[GGA-PBEsol] Sn2Rh3Ba [P6/mmm, No. 191], -1% isotropic strain within the (11-20) plane: density of states within about 0.2 eV of the Fermi level = 0.351 states/eV per atom, mean in-plane stress, positive in tension = -2.559 GPa
[GGA-PBEsol] InPd2Zn [Fm-3m, No. 225]: formation energy = -0.52 eV per atom
[PET-OMat-S (machine-learned potential)] Pd3CuSr2P4 [P-4m2, No. 115], +3% isotropic strain within the (001) plane: energy relative to the unstrained cell = 11.78 meV/atom, mean in-plane stress, positive in tension = 3.328 GPa
[HISS] Ag6CuCo5 [Cmmm, No. 65]: computed band gap = 0.00 eV
[r²SCAN] Co2YLaCSi2 [Cm, No. 8]: volume = 16.4 Å³ per atom
[HSE] LaIrGa2 [Cmcm]: formation energy = -0.83 eV per atom
[LDA] Zn3Cd4MgS8 [P3m1, No. 156]: computed band gap = 1.19 eV
[PET-OMat-S+D3(BJ) (machine-learned potential)] MoF6 [Pnma], +1.5% uniaxial strain along [001]: volume = 15.0 Å³ per atom [experimental value: unstrained MoF6 (Pnma): volume 14.21 Å³/atom (diffraction)]
[vdW-DF] Al3Ni [Pmmm, No. 47], -0.8% isotropic strain within the (001) plane: volume = 14.7 Å³ per atom
[HSE] CsCuBr3 [I4/mmm], +1.6% uniaxial strain along [001]: computed band gap = 0.73 eV [experimental value: unstrained CsCuBr3 (orthorhombic, face-sharing octahedral dimers, C2221): band gap 1.8 eV (powder, 300 K, diffuse reflectance UV-Vis)]
[HSE] Sn5Pb4Si3 [P3m1], +1.5% biaxial strain in the (11-20) plane: density of states within about 0.4 eV of the Fermi level = 0.146 states/eV per atom
[PBEsol+DMFT] anti-CdI2-type Ti2O [P-3m1, No. 164], -2% uniaxial deformation along [1-100]: largest lasting moment of a d shell in the paramagnet = 0.034 μB, largest instantaneous moment of a d shell = 1.575 μB, mass enhancement of the quasiparticles = 1.222
[v2-sregTM] Pd5Cu3 [C2/m]: density of states within about 0.4 eV of the Fermi level = 1.221 states/eV per atom
[HSE] SrNa2Se2 [P-3m1, No. 164], +1% isotropic strain within the (11-20) plane: computed band gap = 3.26 eV
[GGA-PBEsol] Al4Cu2Ag [R-3m, No. 166]: lowest optical phonon at the zone centre (negative if imaginary) = 93.10 cm⁻¹
[GGA-PBEsol] NbKO3 [P4mm, No. 99], applied [110]–[001] shear of +1.8%: energy relative to the unstrained cell = 0.237 meV/atom, shear stress = 1.313 GPa
[GGA-PBEsol] VHfTi2N4 [R3m, No. 160], +3% isotropic strain within the (0001) plane: density of states within about 0.2 eV of the Fermi level = 0.506 states/eV per atom, energy relative to the unstrained cell = 26.84 meV/atom, mean in-plane stress, positive in tension = 14.70 GPa
[GGA-PBEsol] Co6RhRu3 [P3m1, No. 156] (remark: doubtful): volume = 11.7 Å³ per atom
[LDA] SiCoGe [Pnma] (remark: doubtful: it includes the strain energy of another functional's geometry): formation energy = -0.19 eV per atom
[MS-B86bl] Co5Pt4 [I4/mmm]: net magnetic moment = 1.25 μB per atom
[r2SCAN+D3(BJ)] B2S2O9 [C2, No. 5], at 6 GPa: hole mass (harmonic mean over directions) = 2.242 m_e
[MACE-MPA-0 (machine-learned potential)] AgCo6Ni [P4/mmm, No. 123], at 6 GPa: volume = 11.5 Å³ per atom
[GGA-PBEsol] GaNiMn [P6_3/mmc, No. 194]: net magnetic moment = 1.05 μB per atom
[r²SCAN] RhZrAs [P4/nmm, No. 129]: formation energy = -0.54 eV per atom
[HSE] ordered Sr0.5Ca0.5Te2 [P4/nbm, No. 125], -0.8% uniaxial deformation along [110]: computed smallest direct gap = 1.639 eV, energy relative to the unstrained cell = 0.815 meV/atom, uniaxial stress, positive in tension = -0.779 GPa
[r²SCAN] ordered Mg0.25Zn0.75Se [Cc, No. 9]: formation energy = -0.99 eV per atom
[WC] MoNb3ZrN5 [Imm2, No. 44]: computed band gap = 0.00 eV
[HSE] CrPd5Cu2 [I4/mmm], on the lattice of CrNi5Cu2 (remark: doubtful: it relaxed to a cell whose proportions differ from the given one's by over 8%): net magnetic moment = 0.48 μB per atom
[BEEF-vdW] NiPd2Sc [P4/mmm, No. 123], magnetic moments reversed on every other (001) plane: density of states within about 0.4 eV of the Fermi level = 0.890 states/eV per atom, largest spin moment on one atom = 0.000 μB
[WC] W2SO5 [P4mm, No. 99], applied [001]–[110] shear of +1.2%: computed band gap = 0.33 eV
[SevenNet-l3i5+D3(BJ) (machine-learned potential)] Zn2HgCdTe4 [Pm, No. 6]: shear modulus (Hill average) = 14.06 GPa, Young's modulus (Hill average) = 38.05 GPa, Poisson's ratio (Hill average) = 0.353, longitudinal speed of sound in a polycrystal = 3.134 km/s, transverse speed of sound in a polycrystal = 1.493 km/s, elastic Debye temperature = 158.5 K
[WC] Ti3Rh4Ni [P4/mmm] (remark: doubtful: the average over energy may be far from the value at the Fermi level itself, and can even change the other way): density of states within about 0.2 eV of the Fermi level = 0.564 states/eV per atom